## CaHf5Sn3 (I4/mmm), no spin
DFT-r2SCAN results
formation energy from the elements: -0.34 eV per atom

## Ce2Co3P2N2 (P4/nmm)
r²SCAN+rVV10 results
formation energy from the elements: -1.15 eV per atom

## Mn2Ge (P63/mmc)
DFT-r2SCAN results
max. atomic moment: 3.69 μ_B
Js: 0.00 T
magnitude of the spin polarization at the Fermi level: 0.00 %
energy of the lowest non-ferromagnetic order relative to the ferromagnetic state: -58 meV per magnetic atom

## SrCaLu2O5 (P21/m)
DFT-r2SCAN results
volumetric mass density: 7.26 g/cm3
cohesion energy: 6.48 eV per atom

## AlGe3N5 (Cc)
DFT-r2SCAN results
volumetric mass density: 4.46 g/cm3
decomposition energy (negative if stable): 222 meV atom⁻¹
cohesion energy: 4.62 eV per atom

## ZrV3O9 (Cc)
r²SCAN+U results
volumetric mass density: 2.92 g/cm3
decomposition energy (negative if stable): 50 meV atom⁻¹

## Mn2SiO6 (Pnnm)
r²SCAN+U results
incompressibility: 271 GPa

## InGaSbSe (P-3m1)
r²SCAN+rVV10 results
formation energy from the elements: -0.39 eV per atom

## ZnSc2CrO6 (Ibca)
r²SCAN+U results
remark: the magnetic order is undecided
max. atomic moment: 1.74 μ_B
Js: 0.21 T
energy of the lowest non-ferromagnetic order relative to the ferromagnetic state: 1 meV per magnetic atom

## Pd2AuGaO5 (P21/m)
DFT-r2SCAN results
average volume per atom: 12.7 Å3/atom

## Y3Fe4Ni2Ge6 (I4/mmm)
DFT-PBEsol results
volumetric mass density: 7.42 g/cm3
decomposition energy (negative if stable): 5 meV atom⁻¹
N(EF): 0.73 per eV per atom

## Cu6WO6F6 (R-3)
DFT-r2SCAN results
max. atomic moment: 0.70 μ_B
Js: 0.00 T
energy of the lowest non-ferromagnetic order relative to the ferromagnetic state: -3 meV per magnetic atom

## Mn2VS3 (R-3m)
r²SCAN+rVV10 results
magnetic moment per atom: 0.00 μB per atom

## Li2Ni2(SO4)3 (C2/c)
r²SCAN+U results
magnetic moment per atom: 0.00 μB per atom

## BeCN2 (P63cm)
DFT-r2SCAN results
shear modulus G: 122 GPa
Young's modulus (Y): 305 GPa

## Ag2HfGeO5 (Pna21)
DFT-r2SCAN results
magnetic moment per atom: 0.00 μB per atom

## ScSbO4 (P2/c)
DFT-r2SCAN results
formation energy from the elements: -2.56 eV per atom

## SrRu2S5 (Cmc21)
PET-MAD, harmonic, on a structure that the potential relaxed and DFT didn't results
lowest Γ-point optical phonon frequency from a machine-learned potential (negative if imaginary): 17 cm^-1
ML-potential frequency of the top Gamma-point phonon excluding the LO shift: 418 cm^-1
phonon ω_min over cell-doubling q (ML potential, < 0 if imaginary): 7 cm^-1
most negative phonon frequency (MLIP, 0 if no imaginary modes): 0 cm^-1
maximum phonon frequency (machine-learning potential): 419 cm^-1
⟨ωph⟩ (ML potential): 247 cm^-1

## LaTh2As3Te (P212121)
r²SCAN+rVV10 results
volumetric mass density: 8.45 g/cm3
decomposition energy (negative if stable): 85 meV atom⁻¹
cohesion energy: 5.65 eV per atom

## Ti8C3N (P63mc)
DFT-r2SCAN results
shear modulus G: 87 GPa
Young's modulus (Y): 223 GPa

## CaTaWC (Amm2)
DFT-r2SCAN results
volumetric mass density: 8.65 g/cm3
decomposition energy (negative if stable): 35 meV atom⁻¹
cohesion energy: 6.72 eV per atom
N(EF): 0.61 per eV per atom

## Bi3O2SeSCl (P4/nmm)
DFT-HSE06 results
computed band-gap energy: 1.14 eV

## BaMgVF6 (Pbcn)
r²SCAN+U results
remark: the magnetic order is undecided
magnetic moment per atom: 0.00 μB per atom

## AlPO4 (P-6)
DFT-r2SCAN results
average volume per atom: 16.3 Å3/atom
experiment: AlPO4 (P3121): volume = 12.89 Å³/atom (diffraction)

## MnGa (Pmma), (100) surface plane
DFT-r2SCAN results
γ_surf: 0.96 J m⁻²

## Na3LiCd2Bi2O (Immm)
r²SCAN+rVV10 results
incompressibility: 33 GPa

## Dy2MoO5 (P2/m)
DFT-r2SCAN results
average volume per atom: 13.1 Å3/atom

## Sn2(PO4)Cl (Cmcm)
r²SCAN+rVV10 results
formation energy from the elements: -1.89 eV per atom

## Nb2Mo2Mn8InAlSn2 (P4/mmm), (110) surface plane
r²SCAN+rVV10 results
γ_surf: 1.78 J m⁻²

## Mg2RhH4 (Immm)
DFT-r2SCAN results
volumetric mass density: 3.46 g/cm3
decomposition energy (negative if stable): 31 meV atom⁻¹
cohesion energy: 2.96 eV per atom
N(EF): 0.07 per eV per atom

## Cr5S8 (C2/m)
r²SCAN+rVV10 results
average volume per atom: 17.1 Å3/atom

## Bi2AsS2 (C2/m)
G₀W₀@HSE06 with spin-orbit coupling results
signed inversion gap at the G0W0 level (negative when bands are inverted): 0.48 eV
G0W0 class margin: 0.48 eV
persistent inversion energy in the single-shot GW approximation: 0.48 eV